Calculations on Cs₂UBr₆ in Fm3̄m with r²SCAN (remark: doubtful) yield a theoretical band gap of 0.00 eV.

Calculations on USn in R3̄m (+1.6% [0001] uniaxial strain) with HSE (remark: doubtful: it relaxed to a cell whose proportions differ from the given one's by over 8%) yield a theoretical band gap of 0.00 eV.

Calculations on B20 MnSi in P2₁3 with r²SCAN yield a net moment of 1.03 μB/atom. Measurements on it find a saturation moment per atom of 0.2 μB (cubic B20, single crystal, SQUID magnetometry).

With r2SCAN+D3(BJ), we obtain for LuVAsO in Pmma an energy of formation of -1.93 eV/atom.

With PET-MAD-S 1.6 (machine-learned potential), we obtain for Pd₂Ga in I4/mcm a volume of 15.0 Å³/atom. As measured, Pd2Ga (Pnma) has a volume of 14.54 Å³/atom (diffraction).

Calculations on TlSrF₃ in Pm3̄m with MS1 yield a theoretical smallest direct gap of 4.684 eV.

With BEEF-vdW, we obtain for Sr₂Mn₂OSe₂F₂ in I4/mmm (AFM, alternating (101) planes) a largest spin moment on one atom of 4.172 μB.

Calculations on USbBi in P4/nmm (+2.4% (001) biaxial strain) with PET-OMat-S (machine-learned potential) yield an energy relative to the unstrained cell of 15.81 meV/atom and a mean in-plane stress, positive in tension of 3.479 GPa.

Calculations on CuAgTlAlS4 in I-4 with GGA-PBEsol yield a volume of 21.2 Å³/atom.

With PET-OMat-S+D3(BJ) (machine-learned potential), we obtain for Sc2S2Se in R-3m an energy of formation of -1.88 eV/atom.

Calculations on K₂LiCuPbO₄ in Cm with DFT-LDA (remark: doubtful: it includes the strain energy of another functional's geometry) yield an energy of formation of -1.49 eV/atom.

Calculations on Pb₃ZnSe₄ in P4̄3m with PET-OMat-S (machine-learned potential) (remark: without LO-TO splitting) yield a top optical phonon of 153 cm-1.

Calculations on Cu₂ZnTiS₂Se₂ in Fmm2 with DD-r2SCANH yield a theoretical band gap of 1.17 eV.

Calculations on NbCrN in P4/nmm (+0.8% biaxial strain in the (100) plane) with PBEsol+DMFT yield a largest lasting moment of a d shell in the paramagnet of 0.127 μB, a largest instantaneous moment of a d shell of 1.919 μB and a mass enhancement of the quasiparticles of 1.225.

With GGA-PBEsol, we obtain for PbO in Fm3̄m a bulk modulus of 100 GPa. In the lab, PbO (massicot, Pbcm) shows a bulk modulus of 23 GPa (isothermal).

With GW (G₀W₀@r2SCAN), we obtain for Sc₂CF₂ in R3̄m a theoretical smallest direct gap of 2.686 eV.

With PBEsol+SOC, we obtain for EuPo in Fm3̄m a net moment of 3.47 μB/atom.

Calculations on AgSbSeS in R3m with r²SCAN yield a theoretical band gap of 0.21 eV.

Calculations on Sr₂CoGe in R3m (-1% [0001] uniaxial strain) with PBEsol+SOC (remark: doubtful) yield a mean Fermi velocity of 2.512 10⁵ m/s.

With CHGNet 0.3.0 (machine-learned potential), we obtain for NiGeO3 in Cmcm (remark: without LO-TO splitting) a top optical phonon of 642 cm-1.

With HSE, we obtain for CoPt₃Ni₂Si₃ in Imm2 (+1.5% [001] uniaxial strain) a volume of 13.3 Å³/atom.

Calculations on Ti₂Se₃ in R3̄m with rVV10 yield a density of states within about 0.2 eV of the Fermi level of 1.099 states/eV per atom.

Calculations on ScHf2TiC4 in P2/m with PET-OMAD-S (machine-learned potential) yield an energy of formation of -0.78 eV/atom.

With GGA-PBEsol, we obtain for ordered Ta₀.₅Nb₀.₅Ir₃ in P6̄m2 a volume of 14.6 Å³/atom.

With r²SCAN, we obtain for SnTe₂ in P3̄m1 (remark: doubtful: it includes the strain energy of another functional's geometry) an energy of formation of -0.11 eV/atom.

Calculations on N-Nb2O5 in C2/m (-2.4% biaxial strain in the (001) plane) with r2SCAN+rVV10 (remark: doubtful: the cell isn't fully relaxed) yield a mean electron mass of 0.77 m_e. Measurements on Nb2O5 (α) find an electron mass of 4 m_e (oxygen-deficient, n-type, Seebeck effect).

With HSE06+D3(BJ), we obtain for C₇H₁₃ClN₂O₅ in P2₁/c (+2.4% shear deformation between [001] and [010]) a theoretical band gap of 6.36 eV.

Calculations on Ag2PbSiO4 in P-6m2 with GGA-PBEsol yield a volume of 15.2 Å³/atom.

Calculations on CoFe₂Ni₅ in Cmmm with MEAM (force field) (remark: without LO-TO splitting) yield a top optical phonon of 306 cm-1.

With MACE-MPA-0 (machine-learned potential), we obtain for SrNiPdGaSi in Pma2 a volume of 18.4 Å³/atom.

With r²SCAN, we obtain for ZrTi3Co2Ni2Ge4 in Pm (at 3 GPa) a volume of 13.9 Å³/atom.

Calculations on MgBeHg4S6 in Cm with PET-MAD-S 1.6 (machine-learned potential) yield a volume of 23.1 Å³/atom.